Task: estimate the hybrid DFT (HSE06) result for Y2CF2 (P-3m1).
Answer: computed smallest direct gap 2.15 eV

Task: estimate the hybrid DFT (HSE06) result for Ba₂In₂Se₅ (Pbca).
Answer: computed smallest direct gap 2.35 eV and computed band-gap energy (incl. SOC) 2.26 eV

Task: estimate the r2SCANh result for cubic gallium monophosphide.
Answer: computed smallest direct gap 2.93 eV, computed band-gap energy (incl. SOC) 2.29 eV, crystal density 4.14 g/cm³ and energy above the lowest-energy combination of other phases -486 meV atom⁻¹
As measured, GaP (F-43m) has a smallest direct gap of 2.88 eV (0 K, optical absorption), a band gap of 2.26 eV (approximate) and a density of 4.13 g/cm³ (theoretical density).

Task: estimate the hybrid DFT (HSE06) result for GdBiO3 (R-3).
Answer: computed smallest direct gap 3.89 eV
Experiment gives GdBiO3 (fluorite-type cubic, Fm-3m) a band gap of 2.25 eV (powder, UV-Vis diffuse reflectance).

Task: estimate the hybrid DFT (HSE06) result for KInCr₂O₈ (C2/m).
Answer: computed smallest direct gap 4.06 eV

Task: estimate the hybrid DFT (HSE06) result for Cd2ZnSe2S (Cmc21).
Answer: computed smallest direct gap 2.03 eV

Q: What does HSE06+D3 give for δ-LiV2O5 (Cmcm)?
A: The computed smallest direct gap is 2.28 eV, the crystal density is 3.24 g/cm³ and the energy above the lowest-energy combination of other phases is 58 meV atom⁻¹.

Task: estimate the hybrid DFT (HSE06) result for SiSe (silicon monoselenide) (P2₁/c).
Answer: computed smallest direct gap 1.03 eV

Q: What does hybrid DFT (HSE06) give for pyroxene-type BiGaO₃?
A: The computed smallest direct gap is 3.18 eV, the computed band-gap energy (incl. SOC) is 2.96 eV, the crystal density is 7.74 g/cm³ and the energy above the lowest-energy combination of other phases is 15 meV atom⁻¹.

Task: estimate the hybrid DFT (HSE06) result for BiTeSe (C2/m).
Answer: computed smallest direct gap 1.19 eV

Q: What does hybrid DFT (HSE06) give for Ca2PF (R-3m)?
A: The computed smallest direct gap is 1.98 eV.

Q: What does hybrid DFT (HSE06) give for ordered Mg₀.₈Cd₀.₂Te (P3m1)?
A: The computed smallest direct gap is 2.49 eV and the computed band-gap energy (incl. SOC) is 2.20 eV.

Task: estimate the hybrid DFT (HSE06) result for CuBe2GaSe4 (I-42m).
Answer: computed smallest direct gap 2.87 eV

Task: estimate the hybrid DFT (HSE06) result for BiAsO4 (I41/a).
Answer: computed smallest direct gap 4.58 eV, crystal density 7.62 g/cm³ and energy above the lowest-energy combination of other phases 17 meV atom⁻¹
Experiment gives BiAsO4 (I41/a) a density of 7.64 g/cm³ (tetrarooseveltite, scheelite type, from X-ray cell).

Q: What does hybrid DFT (HSE06) give for CaSO₃ (calcium sulphite) (Pnma)?
A: The computed smallest direct gap is 6.22 eV.

Task: estimate the HSE06+D3 result for Al2PbTe (I-42d).
Answer: computed smallest direct gap 1.29 eV, computed band-gap energy (incl. SOC) 0.94 eV, crystal density 5.45 g/cm³ and energy above the lowest-energy combination of other phases 259 meV atom⁻¹

Q: What does HSE06+D3 give for CuTaS₃ (Pnma)?
A: The computed smallest direct gap is 1.16 eV, the crystal density is 6.05 g/cm³ and the energy above the lowest-energy combination of other phases is 18 meV atom⁻¹.
In experiments on it, the optical gap is 1.0 eV (roughly, at an unstated temperature, by diffuse reflectance, on a powder).

Task: estimate the HSEsol result for ordered AuGaTe₁.₅Se₀.₅ (C2).
Answer: computed smallest direct gap 0.22 eV, computed band-gap energy (incl. SOC) 0.07 eV, crystal density 7.46 g/cm³ and energy above the lowest-energy combination of other phases 33 meV atom⁻¹

Task: estimate the hybrid DFT (HSE06) result for cubic pyrochlore calcium pyrotantalate.
Answer: computed smallest direct gap 3.85 eV, crystal density 6.48 g/cm³ and energy above the lowest-energy combination of other phases 14 meV atom⁻¹

Q: What does hybrid DFT (HSE06) give for LiNb₂O₅ (Cc)?
A: The computed smallest direct gap is 0.99 eV.

Q: What does hybrid DFT (HSE06) give for BiScO₃ (bismuth scandium oxide) (C2/c)?
A: The computed smallest direct gap is 4.18 eV, the crystal density is 7.26 g/cm³ and the energy above the lowest-energy combination of other phases is 36 meV atom⁻¹.

Q: What does hybrid DFT (HSE06) give for MgIn₂N₂ (R3̄m)?
A: The computed smallest direct gap is 1.08 eV.

Q: What does hybrid DFT (HSE06) give for Cs2SbBr5 (I4mm)?
A: The computed smallest direct gap is 3.66 eV.

Q: What does hybrid DFT (HSE06) give for Gd₃ScO₆ (Cmc2₁)?
A: The computed smallest direct gap is 5.23 eV.

Task: estimate the hybrid DFT (HSE06) result for NaGaTe₂ (I4/mcm).
Answer: computed smallest direct gap 1.10 eV, computed band-gap energy (incl. SOC) 0.83 eV, crystal density 4.98 g/cm³ and energy above the lowest-energy combination of other phases 9 meV atom⁻¹

Q: What does HSE06+D3 give for beta-InSe (P63/mmc)?
A: The computed smallest direct gap is 1.21 eV, the crystal density is 5.69 g/cm³ and the energy above the lowest-energy combination of other phases is 9 meV atom⁻¹.
Experiment gives it a band gap of 1.27 eV (300 K, optical absorption) and a density of 5.55 g/cm³ (hexagonal).

Q: What does hybrid DFT (HSE06) give for Bi₂SiSe₄ (R3m)?
A: The computed smallest direct gap is 0.57 eV.

Task: estimate the hybrid DFT (HSE06) result for ordered Cd₀.₈Zn₀.₂S (R3m).
Answer: computed smallest direct gap 2.20 eV

Task: estimate the r2SCANh result for Mo2As2O9 (Pbcn).
Answer: computed smallest direct gap 2.84 eV, computed band-gap energy (incl. SOC) 2.79 eV, crystal density 4.53 g/cm³ and energy above the lowest-energy combination of other phases 23 meV atom⁻¹

Task: estimate the hybrid DFT (HSE06) result for K2ZnSi2O6 (C2221).
Answer: computed smallest direct gap 5.99 eV

Q: What does hybrid DFT (HSE06) give for CdTi(BO3)2 (R-3)?
A: The computed smallest direct gap is 4.66 eV, the computed band-gap energy (incl. SOC) is 4.51 eV, the crystal density is 4.56 g/cm³ and the energy above the lowest-energy combination of other phases is 19 meV atom⁻¹.

Task: estimate the hybrid DFT (HSE06) result for MgS₂O₇ (magnesium disulfate) (P1̄).
Answer: computed smallest direct gap 7.94 eV, crystal density 2.42 g/cm³ and energy above the lowest-energy combination of other phases -81 meV atom⁻¹